First-principles data

crystal  space group  case  method  remark  result  observed
TaNbN2  P-6  -1.5% biaxial strain in the (0001) plane  DFT (PBEsol)  -  DOS within ~0.4 eV of EF 0.128 states/eV per atom; energy relative to the unstrained structure 10.98 meV/atom; mean in-plane stress σ∥ (positive = tensile) -10.29 GPa  -
NiSn  Pm-3m  -  SCAN  -  V/N 16 Å³/atom  NiSn (P63/mmc): volume 18.18 Å³/atom (diffraction)
In (indium)  Cmme  at 1 GPa  DFT (PBE)  -  V/N 27 Å³/atom  In (I4/mmm) at ambient pressure: volume 25.49 Å³/atom (diffraction)
PbSn4Te5  I4/mmm  -  DFT (PBEsol)  -  V/N 32 Å³/atom  -
Ge5SiN8  Pm  -3.6% biaxial strain in the (001) plane  DFT (PBEsol)  -  maximum distance from N to its first-shell neighbors 1.854 Å; (001) out-of-plane strain 2.916 %  -
rock-salt cesium chloride  -  -  PET-OMAD-S (machine-learned potential)  -  V/N 41 Å³/atom  volume 43.24 Å³/atom (diffraction)
Ge3SiO8  R-3  -  PBE+D3(BJ)  -  calculated direct gap Eg,dir 1.662 eV  -
Cd3F2Br4  I4/mmm  -  HSE06@PBE  -  calculated VBM–CBM gap 2.8 eV  -
Cd2BeS2Se  Imm2  -  DFT (PBEsol)  -  ε(0) 10  -
cinnabar-type mercuric telluride  -  at 4 GPa  DFT (PBEsol)  -  volume change -9.997 %  -
Al4Hf3C6  R-3m  -0.75% biaxial strain in the (0001) plane  DFT (PBEsol)  -  V/N 12 Å³/atom  -
wurtzite gallium antimonide  -  -  DFT (PBE)  doubtful  C44 22.63 GPa; VRH Poisson's ratio 0.236; empirical-model Hv 3.902 GPa; polycrystalline longitudinal sound velocity 3.747 km/s; vt (polycrystal) 2.203 km/s; θD^el 234.3 K  GaSb (F-43m): longitudinal speed of sound 4.3 km/s, transverse speed of sound 2.52 km/s, Debye temperature 266 K; GaSb (zincblende, F-43m): Poisson's ratio 0.31, hardness 450 kgf/mm²
Cu4Al3  C2/m  +1% biaxial strain in the (001) plane  DFT (PBEsol)  -  DOS within ~0.2 eV of EF 0.264 states/eV per atom; energy relative to the unstrained structure 0.890 meV/atom; mean in-plane stress σ∥ (positive = tensile) 1.248 GPa  -
PdSeS  P21/c  -2% uniaxial strain along [001]  rev-vdW-DF2  doubtful  energy relative to the unstrained structure 2.363 meV/atom  -
MnFe2Pt4Ni5  Pmmm  +1% uniaxial strain along [100]  DFT (PBEsol)  -  total magnetic moment per atom 1.2 μB per atom  -
LaBiAl2O6  R32  -3% biaxial strain in the (0001) plane  CHGNet 0.3.0+D3(BJ) (machine-learned potential)  -  V/N 10 Å³/atom  -
MnCo3  P63/mmc  -  MEAM (force field)  -  total energy with respect to the Pmmm structure -19.27 meV/atom  -
Pb2GeSSe2  Immm  -  AM05  -  V/N 26 Å³/atom  -
Fe2CoNi5  Pmmm  -  EAM (force field)  -  lowest zone-center optical phonon frequency (negative if imaginary) 149.7 1/cm  -
alpha-manganese(II) telluride  -  -1% biaxial strain in the (0001) plane  DFT (PBE)  -  V/N 23 Å³/atom  unstrained MnTe (P63/mmc): volume 25.08 Å³/atom (diffraction)
Li3Au  Fm-3m  -  PET-OMat-S (machine-learned potential)  -  V/N 15 Å³/atom  volume 15.64 Å³/atom (diffraction)
GeSi3O8  P-4m2  -  DFT (r2SCAN)  -  V/N 18 Å³/atom  -
Ti2HfCN2  P3m1  -  RPBE  -  DOS within ~0.2 eV of EF 0.376 states/eV per atom  -
LuAuGe  P63mc  -0.5% uniaxial strain along [0001]  MACE-MPA-0 (machine-learned potential)  -  V/N 20 Å³/atom  unstrained LuAuGe (P63mc): volume 19.68 Å³/atom (diffraction)